HSE06+D3(BJ) run on InGaSe2 [P3m1], P substituting for Se (site 3 of 4), 25% P (remark: doubtful) finished: total spin moment per cell = 0.125 μ_B, largest single-site spin moment (m_max) = 0.043 μ_B
DFT-PBEsol run on Hf1 N4 O2 Ti2 Zr1 [No. 1] (remark: doubtful: it includes the strain energy of another functional's geometry) finished: alloy formation enthalpy from the Cc parent compounds ZrTiN2O and HfTiN2O = 0.432 meV atom⁻¹
DFT-PBEsol run on (010)-oriented Ge1 Si3 W2 surface [No. 38], 6.9 Å slab (remark: doubtful) finished: electronic DOS in a window of about ±0.2 eV centered on the Fermi energy = 0.647 states/eV per atom
PW91 run on (001)-oriented Nb1 Si4 W1 surface [No. 141], 16.0 Å slab finished: computed E_gap = 0.00 eV
r2SCAN+D3(BJ) run on Ge13Si [R3m] finished: computed largest gap near E_F = 0.543 eV, computed energy gap between occupied and unoccupied states = 0.543 eV
DFT-r2SCAN run on C2 Hf3 N2 Zr3 [No. 1], Se on the N site (Se_N) (next to 4 Hf and 2 Zr), 1 of 6 replaced (remark: doubtful: it includes the strain energy of another functional's geometry) finished: ΔE_sub = 3.16 eV
PBE+D3(BJ) run on Al3 Ga1 Se3 Te1 [No. 8] finished: heat of formation = -0.55 eV per atom
DFT-r2SCAN run on 2H-SnS2 [P-3m1], sheet, 4 layers finished: computed E_gap = 1.88 eV [expt.: SnS2 (P-3m1): band gap 2.27 eV (monolayer)]
DFT-PBE run on Mo1 O6 W1 [No. 123], vanadium on the W site, 1 of 4 replaced finished: lattice parameter a = 5.379 angstrom, lattice constant c = 3.808 angstrom, ⟨d⟩ from the doped site to its 6 NNs = 1.883 angstrom, volumetric strain based on volume per atom = -1.027 %
DFT-r2SCAN run on C14 Laves phase KAu2 [No. 194] finished: electronic DOS in a window of about ±0.4 eV centered on the Fermi energy = 0.241 states/eV per atom
DFT-r2SCAN run on Al4 Cd1 O8 Zn1 [No. 216], neutral Al-site vacancy (V_Al), cell size N_atoms = 28 finished: computed largest gap near E_F = 2.986 eV, computed energy gap between occupied and unoccupied states = 0.000 eV
DFT-HSE06 run on (100)-oriented anti-Ruddlesden–Popper Ca4As2O surface, 9.0 Å slab finished: computed lowest direct bandgap = 1.134 eV
DFT-r2SCAN run on (100)-oriented Ga1 In3 Se2 Te2 surface [No. 5], 4.1 Å slab (remark: doubtful: the cells may differ in a second way, such as a distortion that only some of them made, so their differences needn't come from the stated change) finished: IP = 5.51 eV
DFT-PBE run on Ag1 As2 Ce1 Zn1 [No. 156] finished: lattice parameter a = 4.324 angstrom, lattice constant c = 6.917 angstrom
DFT-PBE run on Cd4 Mg2 Se3 Te3 [No. 156], Ga on the Cd site (Ga_Cd) (site 2 of 4), 1 of 12 replaced (remark: doubtful: the moment doesn't fit the electron count, so bands are partly filled on this k-mesh) finished: total spin moment per cell = 0.669 μ_B, largest single-site spin moment (m_max) = 0.149 μ_B
DFT-r2SCAN run on FeB-type TiSi [Pnma], (010) surface, 9.1 Å film finished: vacuum work function = 3.94 eV
HSE06@PBE run on LaAgF4 [R-3m], (11-20) surface, 8.3 Å film finished: IP = 6.95 eV
PBE0@PBE run on B1 Cs1 Na2 O3, (100) thin film, approximately 9 Å thick, with S on the outermost O sites finished: electron affinity = 1.15 eV
DFT-PBE run on TiMoN2 [P3m1], O substituting for N (site 2 of 4), 25% O (remark: doubtful: the average over energy may be far from the value at the Fermi level itself, and can even change the other way) finished: electronic DOS in a window of about ±0.4 eV centered on the Fermi energy = 0.517 states/eV per atom
CHGNet 0.3.0 (machine-learned potential) run on SiO2 [I-4], (110) surface, 18.8 Å film finished: surface formation energy = 1.58 J/m^2 [expt.: SiO2 (phase not stated): mean surface energy 0.307 J/m² (silica)]
RPBE run on (100)-oriented Ag2 Se1 surface [No. 63], 6.8 Å slab finished: electron affinity = 3.59 eV
optB88-vdW run on Al1 B1 N2, C on the N site (C_N) (next to 2 B) in a sheet, 1 of 16 replaced finished: computed largest gap near E_F = 2.548 eV, computed energy gap between occupied and unoccupied states = 0.943 eV
DFT-r2SCAN run on (110)-oriented Co2 Ni2 Pd1 surface [No. 107], 7.1 Å slab finished: electronic DOS in a window of about ±0.2 eV centered on the Fermi energy = 0.873 states/eV per atom, spin polarization ratio near the Fermi energy = -72.52 %, largest single-site spin moment (m_max) = 2.160 μ_B
DFT (LDA) run on S2 Se2 Sn1 Ti1, Bi on the Sn site (Bi_Sn) in a sheet, with 16.7% bismuth finished: electronic DOS in a window of about ±0.4 eV centered on the Fermi energy = 0.256 states/eV per atom
DFT-PBEsol run on Lu2CoRu5B4 [Cmmm] finished: mass density = 10.75 g/cm3, mean distance to the closest neighbouring atom = 2.267 angstrom, lattice parameter a = 5.436 angstrom, lattice parameter b = 9.142 angstrom, lattice constant c = 5.952 angstrom, average distance between Co and its 4 nearest neighbours = 2.099 angstrom
PBE0@PBE run on (100)-oriented ferroelectric orthorhombic ZrO2 surface, 10.5 Å slab (remark: doubtful: a label or description may not fit the structure that was computed) finished: electron affinity = 2.71 eV [expt.: ZrO2 (phase not stated): electron affinity 2.4 eV]
SevenNet-l3i5 (machine-learned potential) run on Al1 Ga3 S2 Se1 Te1 [No. 1] finished: heat of formation = -0.52 eV per atom
DFT-HSE06 run on (100)-oriented Hf1 Se4 Zr1 surface [No. 119], 10.5 Å slab finished: computed E_gap = 1.16 eV
DFT-PBEsol run on Ti6InAlC2 [P4/mmm], neutral In interstitial, 30-atom cell (remark: doubtful: the average over energy may be far from the value at the Fermi level itself, and can even change the other way) finished: electronic DOS in a window of about ±0.4 eV centered on the Fermi energy = 0.654 states/eV per atom
DFT-PBEsol run on beta-Lu2Si2O7 finished: lattice parameter a = 6.736 angstrom, lattice parameter b = 8.820 angstrom, lattice constant c = 4.734 angstrom, mass density = 6.256 g/cm3, mean distance to the closest neighbouring atom = 1.736 angstrom, angle between the a and c axes of the conventional cell = 102.1 degrees [expt.: a = 6.762, b = 8.835, c = 4.711 Å (293 K, X-ray diffraction, on the paper's own axes), density 6.23 g/cm³ (thortveitite type, monoclinic)]
DFT-PBEsol run on HfZrC2 [P4/nmm], neutral C vacancy (next to 5 Hf and 1 Zr), 32-atom cell finished: mean outward relaxation of the nearest neighbours around the defect = 0.073 angstrom, maximum host-atom displacement Δr_max = 0.074 angstrom
rev-vdW-DF2 run on Hf2SSe2Te [Pm], sheet, 2 layers finished: computed E_gap = 0.00 eV